| Formula | Space group | System | Functional | Remark | Result | lab value |
|---|---|---|---|---|---|---|
| Sn2Pb8S5Se5 | P-1 | - | r2SCAN meta-GGA | - | theoretical largest energy gap near the Fermi level 0.435 eV; theoretical HOMO-LUMO gap 0.435 eV | - |
| SnCs2Cl2I2 | I4/mmm | neutral chlorine vacancy (V_Cl), supercell of 35 atoms | DD-PBE0 | - | theoretical largest energy gap near the Fermi level 1.396 eV; theoretical HOMO-LUMO gap 1.396 eV; M_tot per cell 1 μ_B; largest local magnetic moment (spin contribution) 0.176 μ_B | undoped SnCs2Cl2I2 (I4/mmm): optical gap 2.62 eV |
| ordered In0.5Al0.5P | Pm | cadmium replacing indium (Cd_In) (site 3 of 3), site fraction 1/6 | GGA-PBEsol | - | theoretical largest energy gap near the Fermi level 1.316 eV; theoretical HOMO-LUMO gap 0.000 eV | In0.5Al0.5P (alloy, F-43m): smallest direct gap 2.61 eV (film, 6e+17 carriers per cm³, p-type cladding layer in laser structure, photoreflectance) |
| strontium iron niobate (Sr2FeNbO6) | Fm-3m | - | r2SCAN+rVV10 | not the ground state | theoretical largest energy gap near the Fermi level 0.850 eV; theoretical HOMO-LUMO gap 0.850 eV | band gap 2.06 eV (cubic double perovskite) |